Simulation summary

Calculations on rhombohedral ordered HgS0.4Te0.6 in #160 with PET-OMat-S (machine-learned potential) yield a polycrystalline shear modulus in the Voigt-Reuss-Hill approximation of 12.74 GPa, a Young's modulus (Voigt–Reuss–Hill average) of 34.31 GPa, a C11 of 58.51 GPa, a C12 of 27.22 GPa, a C13 of 24.32 GPa and a C33 of 66.86 GPa.
With DFT (r2SCAN), we obtain for CdHg3S3Se in R3m a lowest ω_opt(Γ) (< 0 if imaginary) of 17.55 cm^-1, a lattice thermal conductivity (κ_xx + κ_yy + κ_zz)/3 at 300 K of 0.582 W/mK, a lattice thermal conductivity perpendicular to the c axis at 300 K of 0.712 W/mK, a lattice contribution to the c-axis thermal conductivity at 300 K of 0.323 W/mK and a direction-averaged lattice contribution to the thermal conductivity at 300 K with every element isotopically pure of 0.586 W/mK.
Calculations on AgGa3P2Se2 in P-4m2 with hybrid DFT (HSE06) yield a calculated min. direct gap of 1.637 eV.
With TM, we obtain for tetragonal ditantalum silicide in #140 a V/N of 15.9 A^3/atom.
With hybrid DFT (HSE06), we obtain for tetragonal Al4Co in #139 a calculated E_g of 0.00 eV.
Calculations on tetragonal copper zinc tin sulfide in #111 with DFT (r2SCAN) yield a structural energy difference relative to the I-4 form of 3.44 meV atom⁻¹.
With DFT (PBEsol), we obtain for hexagonal Ge2Si in #189 a ΔH_f of 0.33 eV/atom.
With DFT (r2SCAN), we obtain for tetragonal Ag2AuSbTe4 in #121 a V/N of 32.8 A^3/atom.
With DFT (PBEsol), we obtain for rhombohedral CuPd in #166 (using the PdAg cell parameters) an intrinsic resistivity at 300 K of 5.3 micro-ohm cm. Experiment gives unstrained CuPd (Pm-3m) a resistivity of 5.48 μΩ cm (polycrystal, 295 K, resistometry).
With DFT (LDA), we obtain for trigonal ordered Hf0.2Ti0.8S0.8Se1.2 in #156 (-3.6% uniaxial strain parallel to [1-100]) a calculated E_g of 0.00 eV.
Calculations on monoclinic Cl2Cu3IN in #6 with DFT (r2SCAN) yield a mass density of 4.648 g/cc, a mean nearest-neighbor separation of 2.074 Å, an a of 5.778 Å, a b-axis lattice constant of 3.578 Å, a lattice parameter c of 6.972 Å and an interaxial angle β in the conventional cell of 93.96 °.
With DFT (r2SCAN), we obtain for monoclinic O16Sc7Sr4Y in #6 (P = 4 GPa) an a of 9.667 Å, a b-axis lattice constant of 3.192 Å, a lattice parameter c of 11.28 Å, a mass density of 4.820 g/cc, a mean nearest-neighbor separation of 2.157 Å and a shortest Sc nearest-neighbour distance of 2.056 Å.
Calculations on orthorhombic Mg2N3P in #36 with DFT (r2SCAN) yield a first-shell Mg bond distance (max.) of 2.139 Å.
With r2SCAN+D3(BJ)-ATM, we obtain for cubic CsRbSeZn in #216 a static ε_r of 17.8.
Calculations on monoclinic Ca2O3Ta in #12 with DFT (r2SCAN) (remark: doubtful: a missing or small moment may come from starting with too little spin, or none) yield a D(E) averaged from about 0.4 eV below to about 0.4 eV above E_F of 0.209 states/eV per atom.
Calculations on trigonal ordered Mg0.75Zn0.25O in #156 (+1% uniaxial strain parallel to [0001]) with PBEsol0 yield a calculated E_g of 4.42 eV.
Calculations on orthorhombic aluminium arsenate in #63 with DFT (PBEsol) yield a Debye temperature from elastic wave velocities of 611.5 K.
Calculations on monoclinic ordered Ga0.8Al0.2As0.4Sb0.6 in #8 with B3LYP yield a V/N of 27.6 A^3/atom.
Calculations on tetragonal AcCuOTe in #129 (ε_biax = +2% in the (001) plane) with DFT (PBEsol) yield a lowest ω_opt(Γ) (< 0 if imaginary) of -30.70 cm^-1.
Calculations on rhombohedral zirconium(IV) sulfide in #166 (ε_biax = -2% in the (0001) plane) with r2SCAN+D3(BJ) yield a calculated min. direct gap of 1.947 eV.
With r2SCAN+SOC, we obtain for tetragonal AuTiZr in #107 a V/N of 19.0 A^3/atom.
With DFT (PBEsol), we obtain for monoclinic ordered Ag2Si0.5Ge0.5Te3 in #8 a V/N of 29.9 A^3/atom.
Calculations on tetragonal AgGa5Te8 in #111 with DFT (r2SCAN) yield a ΔH_f of -0.38 eV/atom.
With vdW-DF, we obtain for tetragonal ordered Mg0.2Cd0.4Hg0.4Se in #119 (-2.4% uniaxial strain parallel to [110]) (remark: doubtful: the gap is so narrow that the bands may be crossed or inverted) a calculated min. direct gap of 0.086 eV.
Calculations on InGa2Al in P4/mmm with WC yield a D(E) averaged from about 0.2 eV below to about 0.2 eV above E_F of 0.431 states/eV per atom.
With DFT (PBEsol), we obtain for monoclinic Br5Li3Tl2 in #12 ((001) in-plane biaxial strain of +1%, no out-of-plane cell relaxation) a strain energy E_s of 0.848 meV atom⁻¹ and an average in-plane stress (tensile positive) of 0.497 GPa.
Calculations on rhombohedral Al4As7Ga3 in #160 with DFT (LDA) yield a CBM effective mass of 0.06 m₀.
With DFT (LDA), we obtain for tetragonal AgCuPS4 in #82 (remark: without LO-TO splitting) a maximum zone-center phonon frequency (no LO-TO splitting) of 533 cm^-1.
Calculations on tetragonal Al2Ru in #139 (+2.25% strain along [001], no Poisson relaxation) with AM05+SOC yield a lowest ω_opt(Γ) (< 0 if imaginary) of 241.2 cm^-1.
With MACE-MPA-0 (machine-learned potential), we obtain for CuSn2 in Pnnm (remark: doubtful: it relaxed to a cell whose proportions differ from the given one's by over 8%) a ΔH_f of 0.07 eV/atom.
With rVV10, we obtain for monoclinic La2O4Sr in #12 (remark: doubtful: two programs disagree under rVV10) a V/N of 18.6 A^3/atom.
With r2SCAN+D3(BJ), we obtain for trigonal Cl2SZn2 in #164 a V/N of 19.0 A^3/atom.